With r²SCAN, we obtain for cubic TiMo3N4 (Pm-3m) a volume per atom of 10.1 A^3/atom.
Calculations on monoclinic Bi2FeO6 (C2/c) with r²SCAN yield a volume per atom of 13.6 A^3/atom.
Calculations on orthorhombic Ca2AlCrO5 (Ima2) with r2SCAN+U yield a volume per atom of 11.8 A^3/atom.
Calculations on orthorhombic Ba2Nb2TeO10 (Pbca) with r²SCAN yield a volume per atom of 15.1 A^3/atom. Measurements on it find a volume of 14.90 Å³/atom (diffraction).
With r²SCAN, we obtain for tetragonal Ag2HgSiTe4 (I-42m) a volume per atom of 31.6 A^3/atom.
With r2SCAN+rVV10, we obtain for tetragonal MgBeSi2P4 (I-4) a volume per atom of 18.7 A^3/atom.
With r²SCAN, we obtain for monoclinic Ag2GeTeS2 (Cc) a volume per atom of 25.0 A^3/atom.
With r²SCAN, we obtain for tetragonal Li2HgGeSe4 (I-42m) a volume per atom of 24.6 A^3/atom.
With r²SCAN, we obtain for tetragonal tungsten hemiboride (W2B) (I4/m) a volume per atom of 12.3 A^3/atom. When W2B (I4/mcm) is measured, the volume is 12.26 Å³/atom (diffraction).
With r²SCAN, we obtain for Co2Ni6Cu3 (R-3m) a volume per atom of 10.8 A^3/atom.
With r2SCAN+U, we obtain for cubic Cu6CrO8 (Fm-3m) a volume per atom of 12.3 A^3/atom.
Calculations on cubic CaLa3H8 (Pm-3m) with r²SCAN yield a volume per atom of 14.7 A^3/atom.
Calculations on monoclinic TiGeSi (C2/c) with r²SCAN yield a volume per atom of 14.9 A^3/atom.
With r²SCAN, we obtain for Si2Se (Imma) a volume per atom of 25.1 A^3/atom.
With r2SCAN+U, we obtain for triclinic Cu3Nb2O8 (P-1) a volume per atom of 11.5 A^3/atom.
Calculations on trigonal LiAg2Cl3 (P-3m1) with r²SCAN yield a volume per atom of 19.9 A^3/atom.
Calculations on orthorhombic Ba4Sn3O10 (Cmce) with r2SCANh yield a volume per atom of 16.2 A^3/atom.
Calculations on orthorhombic LiNb2O5 (Cmcm) with r²SCAN yield a volume per atom of 12.5 A^3/atom.
Calculations on K2FeO4 (Pnma) with r2SCAN+U yield a volume per atom of 16.2 A^3/atom.
With r²SCAN, we obtain for orthorhombic monostrontium ruthenate a volume per atom of 12.1 A^3/atom. Experiment gives it a volume of 12.08 Å³/atom (diffraction).
Calculations on tetragonal Rh2CoSn (I4/mmm) with r²SCAN yield a volume per atom of 14.7 A^3/atom.
With r²SCAN, we obtain for orthorhombic Ba4GaSbO8 (Cmmm) a volume per atom of 15.8 A^3/atom.
With r²SCAN, we obtain for triclinic Li3Nb4O12 (P1) a volume per atom of 11.3 A^3/atom.
With r²SCAN, we obtain for zircon-type hafnium(IV) silicate a volume per atom of 10.8 A^3/atom. Experimentally, HfSiO4 (I41/amd) has a volume of 10.73 Å³/atom (diffraction).
Calculations on α-diarsenic triselenide with r2SCAN+rVV10 yield a volume per atom of 26.2 A^3/atom. Measurements on As2Se3 (P21/c) find a volume of 25.93 Å³/atom (diffraction).
With r²SCAN, we obtain for orthorhombic Cu2ZnSnSe2S2 (Fmm2) a volume per atom of 21.4 A^3/atom.
Calculations on monocalcium silicate-walstromite with r2SCAN+rVV10 yield a volume per atom of 12.3 A^3/atom. When CaSiO3 (P-1) is measured, the volume is 13.36 Å³/atom (diffraction).
With r²SCAN, we obtain for orthorhombic Ca2Cu2Si (Immm) a volume per atom of 19.6 A^3/atom.
Calculations on monoclinic Ca2NiC2 (C2/c) with r²SCAN yield a volume per atom of 17.1 A^3/atom.
With r2SCAN+U, we obtain for monoclinic NaCu3F7 (C2/c) a volume per atom of 11.8 A^3/atom. Measurements on it find a volume of 12.06 Å³/atom (diffraction).
Calculations on CoAs2O6 (P-31m) with r2SCAN+U+rVV10 yield a volume per atom of 9.8 A^3/atom.
With r²SCAN, we obtain for Fe4Ti2O9 (Cc) a volume per atom of 10.2 A^3/atom.